{"compound": "Ge2NbSbTe5", "space_group": "P3m1", "method": "rev-vdW-DF2", "DOS within ~0.2 eV of EF [states/eV per atom]": 0.659}
{"compound": "LaOI", "space_group": "P4/nmm", "measured": "band gap 4.82 eV (powder, diffuse reflectance)", "method": "GGA-PBEsol", "computed Eg [eV]": 3.2}
{"compound": "Na3As-type Li3P", "system": "biaxial ε∥ = +1%, (11-20) plane", "method": "r²SCAN", "remark": "without LO-TO splitting", "maximum zone-center phonon frequency (no LO-TO splitting) [cm-1]": 479}
{"compound": "Ta2O5", "space_group": "Cmmm", "measured": "Ta2O5 (phase not stated): band gap 4.0 eV", "method": "LDA", "computed Eg [eV]": 2.1}
{"compound": "GaN", "space_group": "P-6m2", "measured": "GaN (P63mc): volume 11.52 Å³/atom (diffraction)", "method": "GFN1-xTB (tight binding)", "atomic volume [Å³ per atom]": 12}
{"compound": "KYS2", "space_group": "R-3m", "method": "GGA-PBEsol", "hole effective mass mh* harmonically averaged over directions [m_0]": 0.538}
{"compound": "ordered PbHf0.5Ti0.5O3", "space_group": "R3m", "method": "GGA-PBEsol", "atomic volume [Å³ per atom]": 13}
{"compound": "bcc W", "measured": "volume 15.85 Å³/atom (diffraction)", "method": "WC", "atomic volume [Å³ per atom]": 16}
{"compound": "antifluorite Ag2Te", "space_group": "Fm-3m", "measured": "Ag2Te (P21/c): band gap 0.06 eV", "method": "AM05", "computed Eg [eV]": 0.0}
{"compound": "PdNiGe", "space_group": "P4/nmm", "method": "GGA-PBE", "ΔEf [eV per atom]": -0.5}
{"compound": "LaYO3", "space_group": "P3m1", "method": "PW91", "computed Eg^dir [eV]": 4.426}
{"compound": "Li2MgNb2O7", "space_group": "I4/mmm", "method": "GGA-PBE", "remark": "doubtful", "hole effective mass mh* harmonically averaged over directions [m_0]": 2.179}